| crystal | symmetry | system | functional | remark | maximum zone-center phonon frequency (no LO-TO splitting) [cm^-1] | lab value |
|---|---|---|---|---|---|---|
| O1 Pb1 Te1 Zn1 | No. 186 | - | DFT-PBEsol | without LO-TO splitting | 534 | - |
| Bi5 Hf3 In1 | No. 191 | - | PET-OMat-S (machine-learned potential) | without LO-TO splitting | 150 | - |
| Cd5 Cu3 | No. 107 | - | DFT-PBEsol | without LO-TO splitting | 192 | - |
| Cl5 H1 Si2 | No. 14 | at 0.5 gigapascals | rVV10 | without LO-TO splitting | 2216 | - |
| C4 F12 O5 Sb2 | No. 15 | at 2 gigapascals | HSE06+D3(BJ) | without LO-TO splitting | 1715 | - |
| Ge4 Ni3 Sn1 Y2 | No. 115 | - | MACE-MPA-0 (machine-learned potential) | without LO-TO splitting | 286 | - |
| Hf4 In5 Zn1 | No. 123 | - | MACE-MPA-0 (machine-learned potential) | without LO-TO splitting | 146 | - |
| Al1 S3 Y4 | No. 139 | - | DFT-PBEsol | without LO-TO splitting | 339 | - |
| Cr4 Mo2 Ti1 | No. 166 | - | MACE-MPA-0 (machine-learned potential) | without LO-TO splitting | 267 | - |
| Pd1 Sb2 U1 | No. 129 | - | PET-OMat-S (machine-learned potential) | not the ground state; without LO-TO splitting | 164 | - |
| Ca1 Fe1 O6 Sc2 | No. 148 | - | PET-OMat-S (machine-learned potential) | without LO-TO splitting | 570 | - |
| Zn3Se2Te | I-4m2 | - | Stillinger-Weber (force field) | without LO-TO splitting | 324 | - |
| Al3 Rh1 | No. 194 | - | PET-MAD-S 1.6 (machine-learned potential) | without LO-TO splitting | 383 | - |
| Ga2 O7 Si2 | No. 12 | - | SevenNet-l3i5 (machine-learned potential) | without LO-TO splitting | 1192 | - |
| CsMg2Hg2As3 | Pmmm | - | SevenNet-l3i5 (machine-learned potential) | without LO-TO splitting | 231 | - |
| Mg2TiO4 | P-3m1 | - | DFT-PBEsol | without LO-TO splitting | 758 | Mg2TiO4 (alloy, Fd-3m): highest zone-centre phonon 728 cm⁻¹ (Raman spectroscopy) |